Computed values

At the PBEsol+D3 level, Na2SrSnI6 (space group R3) shows an enthalpy of formation of -1.6 eV per atom.
According to PBEsol, YPt2Cu (space group I4/mmm) (remark: without LO-TO splitting) has a highest phonon wavenumber at q = 0 (without LO–TO splitting) of 203 cm-1.
According to PET-MAD-S 1.6 (machine-learned potential), Cr6N (space group P-31m) (lattice fixed to that of Cr6O) (remark: without LO-TO splitting) has a highest phonon wavenumber at q = 0 (without LO–TO splitting) of 689 cm-1.
According to N12, KYRuH6 (space group F-43m) has a B0 of 64 GPa.
At the LDA level, Pb4S2SeTe (space group R3m) (remark: doubtful: the gap is so narrow that the bands may be inverted) shows a mh* (harmonic average over directions) of 0.099 m₀.
According to PET-OMat-S (machine-learned potential), ZrTiTa2Mo6 (space group Amm2) (-1% isotropic strain within the (001) plane) has an E_strained − E_unstrained of 2.437 meV per atom and a mean biaxial stress (tension positive) of -2.335 GPa.
According to rVV10, HfZrSe2Te2 (space group Cm) (+3% biaxial strain in the (100) plane, other dimensions held) (remark: without LO-TO splitting) has a highest phonon wavenumber at q = 0 (without LO–TO splitting) of 200 cm-1.
At the OFR2 level, GaZrCN (space group R3m) shows an enthalpy of formation of -0.5 eV per atom.
According to r2SCAN, Zn3CdS2Se2 (space group Cm) has an enthalpy of formation of -0.9 eV per atom.
At the PBEsol level, WIr3O8 (space group R-3) shows a minimum optical phonon frequency ω_min at the Γ point (imaginary modes negative) of 105.1 cm-1.
At the r2SCAN level, Ag2CuPSe4 (space group I-4) (remark: without LO-TO splitting) shows a highest phonon wavenumber at q = 0 (without LO–TO splitting) of 366 cm-1.
According to PBEsol+DMFT, VAl (space group P2_1/m) has a highest long-lived on-site d-electron moment in the paramagnetic (PM) phase of 0.301 μB, a largest instantaneous d-shell magnetic moment of 1.905 μB and a quasi-particle mass in units of the bare band mass of 1.333.
At the r2SCAN level, Cs3PS3 (space group R3m) shows a minimum optical phonon frequency ω_min at the Γ point (imaginary modes negative) of 40.47 cm-1, a ⟨ε∞⟩ of 3.685, a n_avg (long-wavelength limit, mean over directions) of 1.920 and a birefringence (ne − no) of -0.077.
At the MS0 level, TaNbMo6 (space group P4/mmm) (+2% isotropic strain within the (100) plane) shows a DOS within ~0.2 eV of EF of 0.503 states/eV per atom, an E_strained − E_unstrained of 15.04 meV per atom and a mean biaxial stress (tension positive) of 7.606 GPa.
According to PET-OMat-S (machine-learned potential), SrYSi4 (space group I-4m2) has a cell volume per atom of 21 A^3/atom.
At the GW (G₀W₀@HSE06) level, In2GaAlSb4 (space group Pm) shows a computed direct band gap of 0.646 eV.
According to r²SCANh, wurtzite CdSe (applied [1-100]–[0001] shear of +2.25%) has a computed direct band gap of 1.609 eV. In experiments on CdSe (P63mc), the band gap is 1.75 eV (n-type).
According to vdW-DF3-opt2, Rb3KI8 (space group Cm) has a cell volume per atom of 48 A^3/atom.
According to r2SCAN, rutile PbO2 (+2.4% isotropic strain within the (100) plane) has a cell volume per atom of 14 A^3/atom. As measured, unstrained PbO2 (P42/mnm) has a volume of 13.88 Å³/atom (diffraction).
According to PBEsol, Hf2ZrRu3Fe3Si3 (space group Imm2) (remark: doubtful: the gap is so narrow that the bands may be inverted) has a mh* (harmonic average over directions) of 0.189 m₀.
At the r2SCAN level, BaHN (space group Cmcm) shows a static εr of 16.
According to r2SCAN, NiCu2 (space group P-62m) has an enthalpy of formation of 0.1 eV per atom.
At the HSEsol+SOC level, ScHfP2 (space group R-3m) shows a DOS within ~0.2 eV of EF of 0.303 states/eV per atom and a ⟨vF⟩ of 7.890 10⁵ m/s.
At the PBEsol level, TiRu4Pt (space group F-43m) (remark: without LO-TO splitting) shows a highest phonon wavenumber at q = 0 (without LO–TO splitting) of 351 cm-1.